When Ba2TiO4 in P21/c is calculated with r²SCAN, the volume is 17.8 Å³ per atom. In the lab, it shows a volume of 17.61 Å³/atom (diffraction).
When TaReO6 in R3 is calculated with r²SCAN, the volume is 13.5 Å³ per atom.
When Ta2Zn2NF11 in P4/mmm is calculated with HSE06, the volume is 16.0 Å³ per atom.
When CuAgCs2TeS in P2/m is calculated with HSE06+D3, the volume is 27.7 Å³ per atom.
We ran r²SCAN on InAg2Te3 in Imm2 and found that its volume is 33.0 Å³ per atom.
When Mg2Fe3RhO8 in R-3m is calculated with r2SCAN+U, the volume is 10.9 Å³ per atom.
We ran r²SCAN on La3GaC in Pnma and found that its volume is 27.5 Å³ per atom.
We ran r²SCAN on Nb2O9C2 in C2/m and found that its volume is 13.7 Å³ per atom.
We ran r2SCAN+rVV10 on AlMgTbTe4 in Pnma and found that its volume is 32.4 Å³ per atom.
We ran r²SCAN on Re2CrN2 in Pbcm and found that its volume is 10.5 Å³ per atom.
We ran PBEsol on VTi2C3 in P6_3/mmc and found that its volume is 9.5 Å³ per atom.
When Ti2HgBC in R-3m (no spin) is calculated with r²SCAN, the volume is 12.6 Å³ per atom.
We ran r2SCAN+rVV10 on KSbO3 in R-3 and found that its volume is 15.2 Å³ per atom. In the lab, it shows a volume of 15.11 Å³/atom (diffraction).
We ran r²SCAN on YNi4Ge in Cmmm and found that its volume is 13.7 Å³ per atom.
When germanium selenide in P-3m1 is calculated with r2SCAN+D4, the volume is 25.9 Å³ per atom. As measured, GeSe (Pnma) has a volume of 22.57 Å³/atom (diffraction).
When LaAcN2 in Pmm2 is calculated with r2SCAN+rVV10, the volume is 19.9 Å³ per atom.